First-principles data

crystal	space group	system	expt.	method	remark	result
ScGa₃Al₃N₇	Cm	-	-	mBEEF	doubtful: it includes the strain energy of another functional's geometry	enthalpy of formation -1.16 eV per atom
ScTlTe₂O₈	P3̄m1	-	-	HSE	-	volume 19.0 A^3/atom
SrPb2Te3	P-3m1	-	-	GGA-PBEsol	-	isotropic aggregate V_S 1.818 km s⁻¹; Debye temperature derived from elastic moduli 184.8 K
ordered AlP₀.₅As₀.₅	Pmn2₁	+2.4% strain along [010], no Poisson relaxation	-	GW (G₀W₀@HSE06)	-	calculated direct gap E_g,dir 2.549 eV
Ag₇In	Fmmm	-	-	r²SCAN	-	a-axis length 5.884 Å; b-axis lattice constant 8.255 Å; unit cell dimension c 11.72 Å; mass density 10.15 g cm⁻³; nearest-neighbor distance averaged over all atoms 2.907 Å
anti-ReO3 copper nitride	-	biaxially strained by +1.6% in the (110) plane	unstrained Cu3N (Pm-3m): volume 13.87 Å³/atom (diffraction)	GGA-PBEsol	-	volume 13.5 A^3/atom
MgScAlHfO₆	R3	at the lattice parameters of MgAlGaHfO₆	-	r2SCAN+rVV10	-	calculated direct gap E_g,dir 5.275 eV
RuPt	P4/mmm	-	-	PET-OMAD-S (machine-learned potential)	-	lowest Γ-point phonon frequency excluding acoustic modes (imaginary reported as negative) 163.4 cm-1
SrHgGeSe₄	Ama2	pressure: 2 GPa	-	r²SCAN	-	directionally averaged hole effective mass (harmonic mean) 0.563 m0
Ru7PtNi2	P3m1	-	-	HSE	doubtful: it includes the strain energy of another functional's geometry	enthalpy of formation 0.14 eV per atom
Mg₃Zn₃S₅Se	P1	-1.2% strain applied along the [100] axis	-	HSE	-	a-axis length 6.773 Å; b-axis lattice constant 6.877 Å; unit cell dimension c 7.522 Å; mass density 3.240 g cm⁻³; nearest-neighbor distance averaged over all atoms 2.380 Å; shortest Mg nearest-neighbour distance 2.428 Å
Ag₂HgGeSe₂Te₂	P1	P1-type order, 50% pairs of dissimilar atoms	-	PET-OMat-S (machine-learned potential)	-	volume 31.1 A^3/atom
MnFe₆Ge₆	P6/mmm	-1% strain applied along the [112̄0] axis	-	r²SCAN	-	average Poisson strain 0.225 %
Sc6SnTe4S	C2/m	on the lattice of Sc6GeTe4S	-	GGA-PBEsol	-	density of electronic states g(E) within roughly 0.4 eV on either side of the Fermi level 0.517 states/eV per atom
SrPdPt₂O₆	Cmmm	-	-	r²SCAN	-	a-axis length 7.365 Å; b-axis lattice constant 10.42 Å; unit cell dimension c 3.230 Å; mass density 9.115 g cm⁻³; nearest-neighbor distance averaged over all atoms 2.058 Å
LaCdPTe	R-3m	-	-	TASK	-	electron effective mass 0.23 m0